{"formula": "HfTi₂N₃", "sg": "I4/mmm", "xc": "DFT (PBE)", "volume [Å³/atom]": 10}
{"formula": "BiSbN₂F₂", "sg": "C2/c", "xc": "DFT-LDA", "volume [Å³/atom]": 14}
{"formula": "LiAg", "sg": "R-3m", "xc": "r2SCAN meta-GGA", "volume [Å³/atom]": 16, "experiment": "LiAg (Pm-3m): volume = 15.90 Å³/atom (diffraction)"}
{"formula": "Ba₄Zr₃PbO₁₂", "sg": "Im3̄m", "xc": "DFT-LDA", "volume [Å³/atom]": 15}
{"formula": "GeC₃Si₁₂", "sg": "Pm", "xc": "GFN1-xTB (tight binding)", "volume [Å³/atom]": 18}
{"formula": "CaLi2", "sg": "I41/amd", "xc": "DFT (PBEsol)", "volume [Å³/atom]": 27, "experiment": "CaLi2 (Fd-3m): volume = 28.94 Å³/atom (diffraction)"}
{"formula": "Li4Zn4As3P", "sg": "P-43m", "xc": "DFT (PBE)", "volume [Å³/atom]": 17}
{"formula": "Hf₃TiS₈", "sg": "P3̄m1", "xc": "rev-vdW-DF2", "volume [Å³/atom]": 21}